Formula, Symmetry, System, Method, Result, experiment
antiperovskite GaMn3C, -, -, PET-OMat-S (machine-learned potential), cell volume per atom 11 Å³/atom, volume = 11.83 Å³/atom (diffraction)
B3NP2, P3m1, "+1.5% uniaxial strain along [11-20], other dimensions held", revTPSS, calculated minimum direct band gap 0.368 eV, -
FePt3, P4/mmm, -, PBE, unit cell dimension a 3.918 Å; cell parameter along the c axis 3.876 Å; theoretical density 17.89 g/cm³; mean distance to the closest neighbouring atom 2.756 Å; smallest first-neighbour distance of platinum 2.756 Å; distance from Pt to its farthest first-shell neighbor 2.770 Å, "FePt3 (isoferroplatinum, Pm-3m): density = 18.41 g/cm³ (calculated from X-ray cell)"
ordered ZnSe0.75Te0.25, -, nanosheet, PBEsol, mean distance to the closest neighbouring atom 2.523 Å; z_max − z_min of the atomic positions 3.226 Å; unit cell dimension a 4.057 Å; b-axis length 8.098 Å; average nearest-neighbor distance at the 8-coordinate Zn site 2.707 Å, -